First-principles data

HfTiGe2O8 (Pm), S substituting for O (site 1 of 8), 6.25% S
functional: HSE06
calculated largest spacing between adjacent energy levels near the Fermi level: 2.562 eV
calculated occupied-unoccupied gap: 2.562 eV

Sb1 Sr2 (I4/mmm), Pb substituting for Sb (Pb_Sb), 1 in 10
functional: r²SCAN
remark: doubtful: the cells may be in different spin or electronic states, so their differences needn't come from the stated change
lattice constant a: 5.038 Å
cell parameter along the c axis: 17.91 Å
average distance from the impurity site to the 9 nearest atoms: 3.522 Å
relative change in mean atomic volume: 0.098 %

In7 Mg1 (Fm-3m), neutral Mg self-interstitial (Mg_i), 32-atom cell
functional: r²SCAN
maximum host-atom displacement: 2.501 Å

hafnium dioxide (P4_2/nmc), (101) facet, 5.8 Å film
functional: HISS+SOC
electron affinity χ: 1.55 eV
experimental value: HfO2 (phase not stated): electron affinity 2.7 eV

Bi2 Br1 I1 O2 (P4mm), ultrathin sheet, 2 layers
functional: PBEsol+D3(BJ)
remark: doubtful
electron affinity χ: 5.18 eV

zinc-blende ScN (F-43m)
functional: LDA
v_L (polycrystal): 7.891 km s⁻¹
speed of sound (shear waves, polycrystal): 3.600 km s⁻¹
elastic-constant Debye temperature T_D: 503.1 K
experimental value: ScN (Fm-3m): Debye temperature 721 K

Al4 As3 In4 Sb5 (Fmm2), neutral Al vacancy (V_Al) (next to 2 As and 2 Sb), 32-atom cell, from the pure elements
functional: r2SCAN+D3(BJ)
formation energy E_f: 3.11 eV

Hg2 Mg1 Te3 (Cmc2_1), (100) facet, 6.9 Å film
functional: HISS
calculated direct band gap: 2.754 eV

Br2 Cl4 Cs2 Ir1 (I4/mmm), (100) facet, 14.8 Å film
functional: LDA
vacuum work function: 6.16 eV

As2 La1 Ni1 (P4/nmm), (100) facet, 4.0 Å film
functional: r²SCAN
electronic DOS in a window of about ±0.2 eV centered on the Fermi energy: 0.471 states/eV per atom

Ba1 Fe1 I1 O6 (P312)
functional: r2SCAN+rVV10
remark: not the ground state
calculated electronic band gap: 1.18 eV

Cd4 S3 Te1 (Cm), (010) facet, 6.4 Å film
functional: BLYP
remark: doubtful: it includes the strain energy of another functional's geometry
surface energy γ: 0.21 J/m2

SrCaGe (F-43m)
functional: r²SCAN
electron band mass: 0.52 m_e

Co2 Ga1 Y2 (Cmmm), (100) facet, 7.4 Å film
functional: PBEsol
electronic DOS in a window of about ±0.2 eV centered on the Fermi energy: 0.973 states/eV per atom
spin polarisation in the vicinity of the Fermi level: -19.69 %
largest on-site spin moment: 0.582 μ_B

delafossite LaCuO2
functional: HSE06
lattice constant a: 3.835 Å
cell parameter along the c axis: 17.03 Å
experimental value: a = 3.83, c = 17.1 Å (diffraction)

Au3 Cu2 Pd1 Sn8 (Pm)
functional: PET-MAD-S 1.6 (machine-learned potential)
bulk modulus K: 80 GPa

rubidium copper trichloride (I4/mmm), neutral Rb vacancy (V_Rb), 40-atom cell, from the pure elements
functional: MS-PBEl
remark: doubtful: it includes the strain energy of another functional's geometry
formation energy E_f: 4.34 eV

Al2B5N7 (C2)
functional: HSE06
calculated largest spacing between adjacent energy levels near the Fermi level: 4.958 eV
calculated occupied-unoccupied gap: 4.958 eV

Pd1 Sn2 (Fm-3m), neutral Pd on the Sn site (Pd_Sn), 24-atom cell, Sn-rich
functional: vdW-DF3-opt1
remark: doubtful: it includes the strain energy of another functional's geometry
formation energy E_f: 1.38 eV

Rb6Ag3Cr3Se2Cl16 (P1), far pair
functional: r2SCAN+rVV10
remark: doubtful
net spin magnetisation per cell: 7 μ_B
largest on-site spin moment: 2.849 μ_B
defect pairing energy (negative when pairing is favourable): -0.067 eV

Co3 Fe1 Ni12 (Amm2)
functional: r²SCAN
net magnetization: 1.10 μ_B/atom

chalcopyrite silver aluminum disulfide, Ru substituting for Ag (Ru_Ag), 1 in 10
functional: PBEsol
net spin magnetisation per cell: 3 μ_B
largest on-site spin moment: 1.756 μ_B

Ge2 Mn3 Sn1 (P6/mmm), Si substituting for Ge (Si_Ge), 1 in 12
functional: r²SCAN
ΔE_sub: -0.14 eV

As4 Ba3 Pt1 (Immm), neutral Ba vacancy (V_Ba) (8-fold site), 40-atom cell, from the pure elements
functional: r²SCAN
remark: doubtful
formation energy E_f: 3.53 eV

Ba4 Bi1 O1 P1 (I4mm), (100) facet, 7.7 Å film
functional: PBEsol
surface energy γ: 0.58 J/m2

InAlSe2 (I4/mcm), (100) surface, 12.2 Å film
functional: r²SCAN
remark: doubtful
electronic DOS in a window of about ±0.2 eV centered on the Fermi energy: 0.160 states/eV per atom

P2 Sb2 Sc1 Zr3 (Cm)
functional: rev-vdW-DF2
electronic DOS in a window of about ±0.4 eV centered on the Fermi energy: 0.488 states/eV per atom

Hf1 Pt1 S6 Ti1 (P3m1), neutral Hf on the Pt site (Hf_Pt), 36-atom cell, from the pure elements
functional: SevenNet-0+D3(BJ) (machine-learned potential)
remark: doubtful
formation energy E_f: -2.91 eV

C7 Ti1 Zr6 (C2/m), Hf substituting for Zr (Hf_Zr) (site 1 of 3), 1 in 18
functional: HSE06
ΔE_sub: -0.09 eV

Hf1 Ni3 Pt3 Ti1 (Fmmm)
functional: WC
remark: doubtful: it includes the strain energy of another functional's geometry
mixing energy relative to Ti2Pt3Ni3 and Hf2Pt3Ni3 in the Pmmm structure: 7.828 meV atom⁻¹

Cu2 Na2 S4 Zr1 (C2/m), (010) facet, 5.5 Å film
functional: r²SCAN
ionisation energy: 3.97 eV

La1 Pd3 S4 (Pm-3n), Cl substituting for S (Cl_S), 1 in 16
functional: r²SCAN
calculated occupied-unoccupied gap: 0.000 eV